DFT results

A neutral C vacancy (next to 3 Si and 1 Ti) in TiSiC2 (space group P3m1) (36-atom cell) was studied in PBEsol, where its mean outward relaxation of the nearest neighbours around the defect equals -0.055 Å and its largest host-atom relaxation distance equals 0.390 Å.
Within PBEsol, an Al substitutional on Si (Al<sub>Si</sub>) (next to 5 Co, 3 Ni, 2 Si and 2 Ti) in NiCo<sub>2</sub>TiSi<sub>2</sub> (space group No. 26) (25% Al-doped) is found to have a cell length a of 3.512 Å, a cell length b of 7.612 Å, a lattice constant c of 5.199 Å, a ⟨d<sub>NN</sub>⟩ (dopant site, 12-fold coordination) of 2.571 Å and a relative change in mean atomic volume of 1.335 %.
Within PBEsol, a Zr substitutional on Y (Zr<sub>Y</sub>) in Rh<sub>3</sub>YB (space group No. 166) (site fraction 1/7) is found to have a substitutional energy of -0.22 eV.
Within PBE+D3(BJ), a sheet of MnS2 (space group P-1) (2 layers) (remark: doubtful) is found to have a m<sub>e</sub>* of 3.91 m0.
A Mn substitutional on Cu (Mn<sub>Cu</sub>) (site 1 of 2) in kesterite-type CZTSe (+2.4% biaxial strain in the (001) plane, 1/8 doping) was studied in optB86b-vdW (remark: doubtful: the moment doesn't fit the electron count, so bands are partly filled on this k-mesh), where its computed gap between the highest occupied and lowest unoccupied levels equals 0.000 eV.
Within r2SCAN+rVV10, the (100) surface of Y3Ru (space group Pnma) (10.8 Å film) is found to have a computed band-gap energy of 0.00 eV.
A two-dimensional structure of TiHfS<sub>4</sub> (space group No. 10) (2-layer) was studied in PBE+D3(BJ), where its IP equals 6.02 eV.
Within r2SCAN, a neutral As vacancy (next to 1 Al and 3 Ga) in GaAl2PAs2 (space group P3m1) (24-atom cell, from the pure elements) (remark: doubtful: it includes the strain energy of another functional's geometry) is found to have a ΔE<sub>f</sub> of 3.64 eV.
Within PBEsol, a Na substitutional on Ba (Na<sub>Ba</sub>) in ZrHfBa<sub>2</sub>O<sub>6</sub> (space group No. 123) (site fraction 1/6) is found to have a substitutional energy of 4.85 eV.
Within r2SCAN, AlWN<sub>2</sub> (space group No. 156) is found to have a density of states within about 0.4 eV of the Fermi energy of 0.540 states/eV per atom.
A slab model of the (100) surface of zirconium titanate (ZrTiO<sub>4</sub>) (thickness t ≈ 8 Å) was studied in PBE+U, where its IP equals 6.62 eV.
A (110)-oriented surface of zinc-blende hafnium carbide (space group No. 216) (slab thickness = 3.6 Å) was studied in PBE, where its E<sub>surf</sub> equals 1.91 J m-2. Measurements on HfC (phase not stated) find a mean surface energy of 2.13 J/m² (1723 K, multiphase equilibrium).
W<sub>2</sub>Ta<sub>2</sub>Se<sub>7</sub>Te (space group No. 156) was studied in PBE+D3(BJ), where its density of states within about 0.4 eV of the Fermi energy equals 0.370 states/eV per atom.
Within r2SCAN, a (10-10)-oriented surface of AlCrTiC (space group No. 164) (slab thickness = 12.8 Å) (remark: doubtful) is found to have a density of states within about 0.2 eV of the Fermi energy of 0.734 states/eV per atom.
Within PBE, a Ga substitutional on Al (Ga<sub>Al</sub>) (9-fold site) in D011 nickel trialuminide (8.33% Ga-doped) is found to have a density of states within about 0.4 eV of the Fermi energy of 0.285 states/eV per atom.
Within PBEsol, a neutral Si vacancy in TiSi (space group Cmmm) (32-atom cell) is found to have a density of states within about 0.4 eV of the Fermi energy of 0.670 states/eV per atom.
A Mn substitutional on Hf (Mn<sub>Hf</sub>) in MoHfC (space group No. 156) (site fraction 1/9) was studied in PBE, where its cell length a equals 3.113 Å, its lattice constant c equals 4.968 Å, its ⟨d<sub>NN</sub>⟩ (dopant site, 3-fold coordination) equals 2.103 Å and its relative change in mean atomic volume equals -2.080 %.
Within LDA, a (11-20)-oriented surface of platinum ditelluride (PtTe<sub>2</sub>) (space group No. 164) (slab thickness = 6.1 Å) is found to have an E<sub>surf</sub> of 0.92 J m-2.
Within PBEsol, P substituting for O in rutile TiO2 (space group P42/mnm) (1 in 16) is found to have a maximum local spin moment of 0.342 μB.
As substituting for Sn (8-fold site) in shandite-type Ni3Sn2S2 (space group R-3m) (25% As) was studied in LDA, where its density of states within about 0.4 eV of the Fermi energy equals 0.462 states/eV per atom.
Within PBE+D3(BJ), Sn<sub>2</sub>VS<sub>6</sub> (space group No. 12) is found to have a density of states within about 0.2 eV of the Fermi energy of 0.405 states/eV per atom, a spin polarization around the Fermi energy of 87.14 % and a maximum local spin moment of 1.035 μB.
A (010)-oriented surface of HZO (HfZrO<sub>4</sub>) (space group No. 11) (slab thickness = 7.1 Å) was studied in PW91 (remark: doubtful: it includes the strain energy of another functional's geometry), where its E<sub>surf</sub> equals 0.96 J m-2.
A (11-20) film of KO3Br (about 12 Å thick, with Se for the outermost O) was studied in PBE0@PBE, where its computed lowest direct band-gap energy E<sub>dir</sub> equals 4.194 eV.
A two-dimensional structure of BiSb<sub>3</sub>Te<sub>6</sub> (space group No. 8) (2-layer) was studied in LDA, where its IP equals 5.04 eV.
Within revPBE, P substituting for Si (site 3 of 3) in Si3C (space group Imm2) (1 in 24) is found to have a density of states within about 0.4 eV of the Fermi energy of 0.153 states/eV per atom.
Within r2SCAN, a (11-20)-oriented surface of GaInAsSb (space group No. 160) (slab thickness = 4.4 Å) is found to have an electron affinity χ of 3.64 eV.
A (10-11)-oriented surface of Cu<sub>3</sub>Ni<sub>2</sub> (space group No. 166) (slab thickness = 6.4 Å) was studied in PBEsol, where its E<sub>surf</sub> equals 2.32 J m-2.
The (100) surface of CaMn2Ge2 (space group I4/mmm) (3.9 Å film) was studied in PBEsol, where its ⟨d<sub>NN</sub>⟩ equals 2.517 Å, its separation of the film's two opposite outermost atomic planes equals 2.454 Å and its smallest interatomic separation equals 2.388 Å.
cubic strontium zirconate (space group No. 221) was studied in LDA, where its maximum phonon frequency at Γ (simulation cell) equals 875.8 1/cm.
Within PBE, iron (Fe) (space group No. 225) (remark: doubtful) is found to have a density of states within about 0.2 eV of the Fermi energy of 1.627 states/eV per atom and an average Fermi velocity of 3.773 10⁵ m/s.
A two-dimensional structure of indium monosulfide (InS) (space group No. 187) (2-layer) was studied in HSE06+D3(BJ), where its computed lowest direct band-gap energy E<sub>dir</sub> equals 2.307 eV. In the lab, bulk InS (orthorhombic, Pnnm) shows a smallest direct gap of 2.58 eV (single crystal, 10 K, optical absorption).
Within MACE-MPA-0 (machine-learned potential), a neutral Na interstitial in NaLiNb2O6 (space group R3) (40-atom cell, from the pure elements) is found to have a ΔE<sub>f</sub> of -0.37 eV.